First-principles data

1. Ni3RuGa4 in P4/mmm: r²SCAN reflectance (λ = 450 nm) 39 %, reflectance (λ = 550 nm) 50 %, reflectance (λ = 633 nm) 54 %, reflectance (λ = 650 nm) 54 %
2. PbTe in I4/mmm: HSE computed band gap 0.43 eV [measured: PbTe (rock salt, Fm-3m): band gap 0.19 eV (4 K, earlier experiment)]